| Compound | Symmetry | System | expt. | Functional | Remark | Result |
|---|---|---|---|---|---|---|
| Co4GeSi3 | R3, #146 | - | - | GGA-PBE | doubtful: it includes the strain energy of another functional's geometry | formation energy per atom -0.45 eV atom⁻¹ |
| Fe3Sn | P6_3/mmc, #194 | - | ordered moment = 2.27 μB (D0_19, for Fe, 77 K) | GGA-PBEsol | - | D(E) averaged from about 0.2 eV below to about 0.2 eV above E_F 0.646 states/eV per atom; spin polarization around the Fermi energy -10.63 %; max. atomic spin moment m_s 2.196 μ_B |
| Al2PAs | R3m, #160 | - | - | r²SCAN | - | electron effective mass m* 0.33 mₑ |
| Mo2Se3Te | P3m1, #156 | (0001) biaxial strain, ε = -0.8% | Mo2Se3Te (alloy, P63/mmc): optical gap = 1.42 eV (1 layer, photoluminescence peak) | HSE06@PBE | - | calculated E_g 1.15 eV |
| RuCuAl4 | P4/mmm, #123 | (001) biaxial strain, ε = +1% | - | r²SCAN | - | unit-cell edge length a 4.316 Å; cell parameter along the c axis 5.379 Å; crystallographic density D_x 4.516 g cm⁻³; avg. NN distance r_NN 2.534 Å; minimum first-shell coordination distance d_min of Al 2.530 Å; largest Al–ligand distance in the first coordination shell 3.052 Å |
| BiTaSe4 | Cmmm, #65 | - | - | GGA-PBE | - | formation energy per atom -0.34 eV atom⁻¹ |
| ReMoS2Te2 | P3m1, #156 | (0001) biaxial strain, ε = -1% | - | PBE+D3(BJ) | - | volume 19.6 Å^3/atom |
| L12 Ni3Pd | Pm-3m | - | Ni0.75Pd0.25 (alloy, Fm-3m): saturation moment per atom = 0.59 μB | LDA | - | net magnetic moment μ 0.55 μB per atom |
| MoCrS4 | P-6m2 | - | - | LDA | - | calculated E_g 0.16 eV |
| zinc-blende GaN | F-43m | - | band gap = 3.23 eV (zincblende, direct, modulated photoreflectance) | revPBE | - | calculated min. direct gap 1.590 eV |
| K4CdP2 | R-3m, #166 | cell parameters taken from K4ZnP2 | - | GGA-PBEsol | - | lowest q = 0 optical phonon frequency ν_opt (minus sign if imaginary) 45.59 cm⁻¹ |
| W2MoReS8 | P3m1, #156 | (11-20) biaxial strain, ε = +0.8% | - | PBE+D3(BJ) | - | volume 17.4 Å^3/atom |
| cubic zinc(II) sulfide | - | - | highest zone-centre phonon = 278 cm⁻¹ (at 16 K, by Raman scattering) | GGA-PBE | without LO-TO splitting | highest optical phonon frequency at Γ 261 cm⁻¹ |
| HfMoS3Te | P3m1 | - | - | rev-vdW-DF2 | - | volume 21.4 Å^3/atom |
| NbPtS2Se2 | Imm2, #44 | - | - | GGA-PBE | - | D(E) averaged from about 0.4 eV below to about 0.4 eV above E_F 0.454 states/eV per atom |
| calcium titanium oxide | Amm2, #38 | - | CaTiO3 (orthorhombic perovskite, Pnma): smallest direct gap = 3.5 eV (Gamma-Gamma, approximate) | GW (G0W0@PBE) | - | calculated min. direct gap 4.752 eV |